First-principles data

Task: estimate the r²SCAN result for ZrRh3Zn2 (P-3m1).
Answer: E_form -0.73 eV/atom

Q: What does r²SCAN give for PZn (Pbca, #61)?
A: The magnetic moment per atom is 0.00 μB/atom.

Q: What does r²SCAN give for HfO4Si (I41/amd, #141)?
A: The E_form is -3.47 eV/atom.
Experiment gives it a formation enthalpy of -2050 kJ/mol, or -3.542 eV/atom (powder, 298 K, drop solution calorimetry).

Q: What does r²SCAN give for the (105) surface of Sc4TiCo5 (P4/mmm)?
A: The WF is 4.07 eV.

Task: estimate the r²SCAN result for GaRhSc2 (Fm-3m, #225).
Answer: K0 116 GPa

Q: What does G0W0 with spin-orbit coupling give for O9Ra3Te2 (P63/mmc, #194)?
A: The theoretical band gap is 5.11 eV.

Task: estimate the B3LYP result for ScGa31O48 (R3).
Answer: mean atomic volume 9.9 Å^3/atom

Q: What does HSE06 give for Ge3Mg2O8 (C2/m, #12)?
A: The HSE06 Fermi surface complexity factor for electrons is 1, the smallest principal electron effective mass (HSE06) is 0.32 m_e, the HSE06 electron effective mass along the heaviest direction is 0.43 m_e, the assured HSE06 conduction-band complexity factor is 1, the assured HSE06 electron DOS effective mass is 0.35 m_e and the smallest HSE06 direct gap between the first and second conduction bands near the band edge (up to 5 eV) is 3.18 eV.

Task: estimate the G0W0 with spin-orbit coupling result for Ca5O6Zn (C2/m, #12).
Answer: theoretical band gap 5.87 eV

Q: What does the study of adsorption in HSE06 (starting from r²SCAN+rVV10's structures) give for the (100) surface of AgIn3As2Te2 (P-4m2) (remark: on one of two sides that nearly tie)?
A: The DFT-HSE06 adsorption energy of atomic oxygen is 1.47 eV, the DFT-HSE06 adsorption energy of atomic sulfur is 0.26 eV and the HSE06 adsorption energy of O relative to that of S is 1.209 eV.

Q: What does HSE06 give for LiNiO4Sb (Imma, #74)?
A: The largest atom-resolved magnetic moment is 1.70 μB, the magnetisation μ0M is 0.00 T and the FM stabilisation energy against the most favourable competing order is -4 meV per magnetic atom.

Task: estimate the HSE06 result for Ge4SSe3 (Pmn21, #31).
Answer: theoretical band gap 1.17 eV
When GeS0.25Se0.75 (alloy, Pnma) is measured, the band gap is 1.27 eV (nanostructure, diffuse reflectance).